First-principles data

Q: What does DFT (PBEsol) give for Y2FeAl4Ga2 (I4/mmm)?
A: The cell volume per atom is 17.7 Å³ per atom.

Task: estimate the DFT (PBEsol) result for RhPd6Pt2 (Immm).
Answer: cell volume per atom 14.5 Å³ per atom

Q: What does PET-MAD-S 1.6+D3(BJ) (machine-learned potential) give for AlPS3Se (P1)?
A: The cell volume per atom is 23.1 Å³ per atom.

Q: What does MACE-MPA-0 (machine-learned potential) give for Ca2Nb2O7 (C2/m)?
A: The cell volume per atom is 16.7 Å³ per atom.
In the lab, Ca2Nb2O7 (Pna21) shows a volume of 12.73 Å³/atom (293 K, diffraction).

Task: estimate the DFT (PBEsol) result for LaScPt2Zn (I-4m2).
Answer: cell volume per atom 20.2 Å³ per atom

Task: estimate the DFT (PBEsol) result for Ba5SrTa2N6 (Amm2).
Answer: cell volume per atom 22.1 Å³ per atom

Q: What does PET-OMAD-S (machine-learned potential) give for Y5CuGa4 (P4/mmm)?
A: The cell volume per atom is 21.6 Å³ per atom.

Task: estimate the DFT (r2SCAN) result for monoclinic RhBi2.
Answer: cell volume per atom 24.8 Å³ per atom
When it is measured, the volume is 24.14 Å³/atom (diffraction).

Task: estimate the DFT (r2SCAN) result for Ag3GeTe4 (Pmn21).
Answer: cell volume per atom 31.0 Å³ per atom

Task: estimate the hybrid DFT (HSE06) result for RbVN2 (I-42d).
Answer: cell volume per atom 17.1 Å³ per atom

Q: What does DFT (r2SCAN) give for TiMoSn (I4/mmm)?
A: The cell volume per atom is 19.0 Å³ per atom.

Q: What does hybrid DFT (HSE06) give for V2MoSi (P42/mmc)?
A: The cell volume per atom is 13.2 Å³ per atom.

Q: What does r²SCAN+D3(BJ) give for RuAgAuO5 (Imm2)?
A: The cell volume per atom is 14.4 Å³ per atom.

Task: estimate the N12 result for BaSrZrS2Te2 (Cmcm).
Answer: cell volume per atom 29.6 Å³ per atom

Q: What does DFT (r2SCAN) give for IrNi6Cu (Fmmm)?
A: The cell volume per atom is 11.2 Å³ per atom.

Task: estimate the MACE-MPA-0 (machine-learned potential) result for Ba2InGaO5 (Ima2).
Answer: cell volume per atom 16.5 Å³ per atom

Q: What does DFT (PBEsol) give for BaSrMgPd (R3m)?
A: The cell volume per atom is 36.7 Å³ per atom.

Q: What does PET-OMAD-S (machine-learned potential) give for Ru4RhAl5 (P4/mmm)?
A: The cell volume per atom is 13.1 Å³ per atom.

Task: estimate the Hartree-Fock result for Hf3SnO8 (P-43m).
Answer: cell volume per atom 11.0 Å³ per atom

Task: estimate the PET-OMat-S (machine-learned potential) result for Rh2WO6 (P42/mnm).
Answer: cell volume per atom 11.1 Å³ per atom

Q: What does PET-OMat-S (machine-learned potential) give for MnCoGe (P63/mmc)?
A: The cell volume per atom is 12.3 Å³ per atom.

Q: What does DFT (PBEsol) give for tetragonal PbTiO3 (P4mm)?
A: The cell volume per atom is 12.6 Å³ per atom.
Experimentally, it has a volume of 12.66 Å³/atom (90 K, diffraction).

Task: estimate the DFT (PBEsol) result for Cd3PbSnSe2Te3 (C2).
Answer: cell volume per atom 27.1 Å³ per atom

Task: estimate the DFT (r2SCAN) result for WMo2NbC4 (Imm2).
Answer: cell volume per atom 10.7 Å³ per atom

Task: estimate the PET-OMat-S+D3(BJ) (machine-learned potential) result for Cd3ZnSTe2Se (Pm).
Answer: cell volume per atom 29.1 Å³ per atom

Task: estimate the DFT (r2SCAN) result for Na3Ba3PBi2 (P-62m).
Answer: cell volume per atom 34.6 Å³ per atom

Q: What does HISS+SOC give for tetragonal BaNi2P4?
A: The cell volume per atom is 17.1 Å³ per atom.

Task: estimate the MACE-MPA-0 (machine-learned potential) result for Ti4TaNbP2 (Amm2).
Answer: cell volume per atom 15.4 Å³ per atom

Task: estimate the hybrid DFT (HSE06) result for Cu2Ag2Al3 (P1).
Answer: cell volume per atom 15.0 Å³ per atom

Task: estimate the SevenNet-l3i5 (machine-learned potential) result for NiCu3Al (R3m).
Answer: cell volume per atom 12.4 Å³ per atom

Q: What does CHGNet 0.3.0 (machine-learned potential) give for Co2B (I4/mcm)?
A: The cell volume per atom is 8.7 Å³ per atom.
In the lab, it shows a volume of 8.85 Å³/atom (diffraction).

Q: What does DFT (r2SCAN) give for ZrPtAl (P-62m)?
A: The cell volume per atom is 17.7 Å³ per atom.